Calculated properties

With DFT (PBEsol), we obtain for monoclinic Ge₂SiN₄ [No. 11] (uniaxial strain ε = +2% along [100]) a unit cell dimension a of 8.072 Å, a unit-cell edge length b of 3.027 Å, a unit-cell parameter c of 7.928 Å, a crystal density of 4.552 g/cm3, a nearest-neighbor distance averaged over all atoms of 1.787 Å and a shortest Si–neighbor distance in the first coordination shell of 1.736 Å.

With DFT (PBE), we obtain for tetragonal HfTiZr₂O₈ [No. 121] a unit cell dimension a of 5.062 Å, a unit-cell parameter c of 10.51 Å, a crystal density of 6.618 g/cm3 and a nearest-neighbor distance averaged over all atoms of 1.990 Å.

With DFT (r2SCAN), we obtain for orthorhombic ZrNbTi₂Si₄ [No. 25] a unit cell dimension a of 3.655 Å, a unit-cell edge length b of 7.471 Å, a unit-cell parameter c of 4.678 Å, a crystal density of 5.097 g/cm3 and a nearest-neighbor distance averaged over all atoms of 2.616 Å.

With DFT (PBE), we obtain for tetragonal HoNi₂Sn₂ [No. 129] a unit cell dimension a of 4.352 Å and a unit-cell parameter c of 10.20 Å.

With DFT (PBE), we obtain for monoclinic Hf₂TiVO₈ [No. 10] a unit cell dimension a of 4.707 Å, a unit-cell edge length b of 3.123 Å, a unit-cell parameter c of 9.416 Å, a crystal density of 7.005 g/cm3, a nearest-neighbor distance averaged over all atoms of 1.984 Å and a β (conventional cell) of 90.66 degrees.

Calculations on GeSi3 [Imm2] with DFT (PBEsol) yield a unit cell dimension a of 3.872 Å, a unit-cell edge length b of 12.79 Å, a unit-cell parameter c of 6.702 Å, a crystal density of 3.140 g/cm3 and a nearest-neighbor distance averaged over all atoms of 2.366 Å.

With DFT (PBEsol), we obtain for monoclinic Pt₃NiGeSi₃ [No. 6] (under 16 GPa) a unit cell dimension a of 5.336 Å, a unit-cell edge length b of 3.489 Å, a unit-cell parameter c of 5.796 Å, a crystal density of 12.32 g/cm3, a nearest-neighbor distance averaged over all atoms of 2.340 Å and a shortest Pt–neighbor distance in the first coordination shell of 2.312 Å.

With r²SCAN+rVV10, we obtain for tetragonal Sn₅MgO₆ [No. 99] a unit cell dimension a of 3.819 Å, a unit-cell parameter c of 14.23 Å, a crystal density of 5.710 g/cm3 and a nearest-neighbor distance averaged over all atoms of 2.154 Å.

Calculations on rhombohedral KYS₂ [No. 166] (under 2 GPa) with DFT (PBE) yield a unit cell dimension a of 3.996 Å, a unit-cell parameter c of 21.67 Å, a crystal density of 3.194 g/cm3, a nearest-neighbor distance averaged over all atoms of 2.842 Å, a shortest K–neighbor distance in the first coordination shell of 3.139 Å and a longest K bond length in the first coordination shell of 3.139 Å. Measurements on KYS2 (R-3m) at ambient pressure find a = 4.022, c = 21.884 Å (293 K, diffraction).

With DFT (PBE), we obtain for monoclinic Zr₃Ti₂N₅ [No. 12] ((100)-plane biaxial strain: -4.5%) a unit cell dimension a of 10.03 Å, a unit-cell edge length b of 4.284 Å, a unit-cell parameter c of 6.743 Å, a crystal density of 6.942 g/cm3, a nearest-neighbor distance averaged over all atoms of 2.115 Å and a shortest Zr–neighbor distance in the first coordination shell of 2.142 Å.

With DFT (r2SCAN), we obtain for hexagonal LiCaP [No. 189] a unit cell dimension a of 6.984 Å, a unit-cell parameter c of 4.139 Å, a crystal density of 2.222 g/cm3 and a nearest-neighbor distance averaged over all atoms of 2.763 Å.

With rev-vdW-DF2, we obtain for hexagonal WMoTe₄ [No. 187] a unit cell dimension a of 3.549 Å, a unit-cell parameter c of 14.11 Å, a crystal density of 8.527 g/cm3 and a nearest-neighbor distance averaged over all atoms of 2.741 Å.

With DFT (PBEsol), we obtain for Ir3Co5 [Fmm2] (-3.6% biaxial strain in the (100) plane) a unit cell dimension a of 5.365 Å, a unit-cell edge length b of 7.999 Å, a unit-cell parameter c of 8.534 Å, a crystal density of 15.80 g/cm3, a nearest-neighbor distance averaged over all atoms of 2.456 Å and a shortest Ir–neighbor distance in the first coordination shell of 2.446 Å.

Calculations on YGaAl2O6 [R32] (+1% biaxial strain in the (0001) plane) with DFT (PBE) yield a unit cell dimension a of 5.218 Å, a unit-cell parameter c of 27.37 Å, a crystal density of 4.764 g/cm3, a nearest-neighbor distance averaged over all atoms of 1.965 Å, a shortest O–neighbor distance in the first coordination shell of 1.901 Å and a longest O bond length in the first coordination shell of 2.416 Å.

With rev-vdW-DF2, we obtain for trigonal GeSb₄Te₇ ((0001)-plane biaxial strain: +0.5%) a unit cell dimension a of 4.326 Å, a unit-cell parameter c of 23.52 Å, a crystal density of 6.328 g/cm3, a nearest-neighbor distance averaged over all atoms of 3.038 Å, a shortest Ge–neighbor distance in the first coordination shell of 3.010 Å and a longest Ge bond length in the first coordination shell of 3.010 Å. Experiment gives unstrained GeSb4Te7 (hexagonal, P-3m1) a = 4.21, c = 23.65 Å. Experiment gives unstrained GeSb4Te7 (trigonal, P-3m1) a density of 6.503 g/cm³ (calculated from lattice parameters).

With PBE+U, we obtain for LiCr4Ni3O12 [Im-3] a unit cell dimension a of 7.331 Å.

With DFT (r2SCAN), we obtain for ScSi2NbO8 [I-4m2] (-1.2% biaxial strain in the (110) plane) a unit cell dimension a of 6.501 Å, a unit-cell parameter c of 5.850 Å, a crystal density of 4.327 g/cm3, a nearest-neighbor distance averaged over all atoms of 1.693 Å, a shortest Sc–neighbor distance in the first coordination shell of 2.101 Å and a longest Sc bond length in the first coordination shell of 2.275 Å.

With DFT (PBEsol), we obtain for orthorhombic In₂AlP₂Sb [No. 44] ((100)-plane biaxial strain: +1.5%) a unit cell dimension a of 4.150 Å, a unit-cell edge length b of 4.297 Å, a unit-cell parameter c of 18.14 Å, a crystal density of 4.521 g/cm3, a nearest-neighbor distance averaged over all atoms of 2.540 Å and a shortest In–neighbor distance in the first coordination shell of 2.563 Å.

Calculations on Li2ZnCrF7 [Ima2] with PBE+U yield a unit cell dimension a of 10.67 Å, a unit-cell edge length b of 6.804 Å and a unit-cell parameter c of 7.631 Å.

Calculations on In5Sb3Bi2 [R3m] with DFT (PBE) yield a unit cell dimension a of 4.753 Å, a unit-cell parameter c of 58.21 Å, a crystal density of 5.936 g/cm3 and a nearest-neighbor distance averaged over all atoms of 2.897 Å.

With DFT (PBE), we obtain for NbGe2 [Fddd] a unit cell dimension a of 5.027 Å, a unit-cell edge length b of 8.836 Å, a unit-cell parameter c of 8.919 Å, a crystal density of 7.987 g/cm3, a nearest-neighbor distance averaged over all atoms of 2.648 Å and a d_min(Nb–any atom) of 2.681 Å. As measured, NbGe2 (CrSi2 type, P6222) has a density of 8.2 g/cm³ (x-ray density).

With DFT (PBEsol), we obtain for cubic Ni₂InGe [No. 225] a unit cell dimension a of 6.039 Å, a crystal density of 9.195 g/cm3 and a nearest-neighbor distance averaged over all atoms of 2.615 Å.

With PBE+D3(BJ), we obtain for hexagonal W₂TaReS₈ [No. 187] a unit cell dimension a of 3.206 Å, a unit-cell parameter c of 23.87 Å, a crystal density of 7.747 g/cm3, a nearest-neighbor distance averaged over all atoms of 2.417 Å, a shortest W–neighbor distance in the first coordination shell of 2.417 Å and a longest W bond length in the first coordination shell of 2.420 Å.

Calculations on monoclinic PtSSe [No. 12] ((001)-plane biaxial strain: -0.8%) with PBE+D3(BJ) yield a unit cell dimension a of 11.30 Å, a unit-cell edge length b of 3.646 Å, a unit-cell parameter c of 6.378 Å, a crystal density of 9.301 g/cm3, a nearest-neighbor distance averaged over all atoms of 2.437 Å and a shortest Se–neighbor distance in the first coordination shell of 2.499 Å.

Calculations on tetragonal BaCaTi₂O₆ [No. 123] (under 8 GPa) with DFT (PBEsol) yield a unit cell dimension a of 3.867 Å, a unit-cell parameter c of 7.714 Å, a crystal density of 5.313 g/cm3, a nearest-neighbor distance averaged over all atoms of 2.073 Å and a mean distance between the barium site and the 12 closest atoms of 2.783 Å.

Calculations on trigonal PtCuAl [No. 156] with DFT (PBE) yield a unit cell dimension a of 2.852 Å, a unit-cell parameter c of 6.151 Å, a crystal density of 10.95 g/cm3 and a nearest-neighbor distance averaged over all atoms of 2.575 Å.

Calculations on a sheet of LiCuBr2 with DFT (PBE) yield a unit cell dimension a of 4.196 Å, a nearest-neighbor distance averaged over all atoms of 2.521 Å, a distance between the outermost atomic planes of 2.796 Å, a shortest Cu–neighbor distance in the first coordination shell of 2.521 Å and a longest Cu bond length in the first coordination shell of 2.521 Å.

With DFT (PBE), we obtain for tetragonal Ca₂ZrTiO₆ [No. 123] a unit cell dimension a of 4.033 Å, a unit-cell parameter c of 7.998 Å, a crystal density of 4.024 g/cm3 and a nearest-neighbor distance averaged over all atoms of 2.125 Å.

Calculations on trigonal Al₄ZrC₄ [No. 164] with DFT (r2SCAN) yield a unit cell dimension a of 3.340 Å, a unit-cell parameter c of 21.99 Å, a crystal density of 3.864 g/cm3, a nearest-neighbor distance averaged over all atoms of 2.041 Å, a shortest Al–neighbor distance in the first coordination shell of 1.916 Å and a longest Al bond length in the first coordination shell of 2.179 Å. Experiment gives it a = 3.325, c = 21.972 Å (X-ray powder diffraction).

With DFT (PBEsol), we obtain for trigonal ScMn₂Sb₂ [No. 164] ((0001)-plane biaxial strain: +2.4%) a unit cell dimension a of 4.362 Å, a unit-cell parameter c of 6.546 Å, a crystal density of 6.131 g/cm3, a nearest-neighbor distance averaged over all atoms of 2.670 Å, a shortest Sc–neighbor distance in the first coordination shell of 2.969 Å and a longest Sc bond length in the first coordination shell of 2.969 Å.

Calculations on rhombohedral PbGe₄Se₃Te₂ [No. 160] ((0001)-plane biaxial strain: +1.2%) with DFT (r2SCAN) yield a unit cell dimension a of 4.157 Å, a unit-cell parameter c of 53.68 Å, a crystal density of 6.139 g/cm3, a nearest-neighbor distance averaged over all atoms of 2.786 Å, a shortest Ge–neighbor distance in the first coordination shell of 2.702 Å and a longest Ge bond length in the first coordination shell of 3.238 Å.

With DFT (r2SCAN), we obtain for perovskite CaTiO₃ [No. 62] ((001)-plane biaxial strain: -1%) a unit cell dimension a of 5.406 Å, a unit-cell edge length b of 7.563 Å, a unit-cell parameter c of 5.417 Å, a crystal density of 4.077 g/cm3, a nearest-neighbor distance averaged over all atoms of 2.028 Å and a shortest Ti–neighbor distance in the first coordination shell of 1.940 Å. In the lab, CaTiO3 (perovskite, Pnma) shows a = 3.84 Å (on the paper's own axes). In the lab, unstrained CaTiO3 (orthorhombic phase II, Pnma) shows a density of 4.1 g/cm³ (298 K).